| compound | symmetry | functional | result | measured |
|---|---|---|---|---|
| LiGe | No. 123 | r2SCAN meta-GGA | magnetic moment 0.00 μ_B/atom | - |
| Fe(OH)Cl2·H2O | No. 2 | r2SCAN+rVV10 | max. atomic moment 3.83 μ_B; magnetization 0.00 T; E(lowest non-FM order) − E(FM) -24 meV per magnetic atom | - |
| Cs3Au3Sb2 | No. 64 | r2SCAN meta-GGA | cell volume per atom 40.2 Å³ per atom | - |
| SbCl3F2 | I-4 | r2SCAN+D4 | mass per unit volume 3.01 g/cm^3; energy relative to competing phases -5 meV per atom | - |
| MnVO4 | No. 13 | r2SCAN meta-GGA | max. atomic moment 2.90 μ_B; magnetization 0.82 T; absolute value of the spin polarization at EF 100 %; E(lowest non-FM order) − E(FM) 27.3 meV per magnetic atom | - |
| PbSb2O6-type manganese antimonate | - | r2SCAN+U | cell volume per atom 12.2 Å³ per atom | volume = 12.16 Å³/atom (298 K, diffraction) |
| lithium manganese(III) oxide (LiMnO2) | No. 8 | r2SCAN+U+rVV10 | mass per unit volume 3.93 g/cm^3 | LiMnO2 (orthorhombic, Pmmn): density = 4.2 g/cm³ |
| Na8Li25F33 | No. 139 | r2SCAN+rVV10 | calculated bandgap 7.64 eV | - |
| LiTlTeCl6 | P312 | r2SCAN+rVV10 | magnetic moment 0.00 μ_B/atom | - |
| Pb2NiTeO6 | No. 148 | r2SCAN+U | mass per unit volume 9.09 g/cm^3 | - |
| K2CoIO6 | No. 139 | r2SCAN+rVV10 | calculated min. direct gap 0.69 eV | - |
| WNi2Os3 | No. 6 | GGA-PBE | cell volume per atom 13.4 Å³ per atom | - |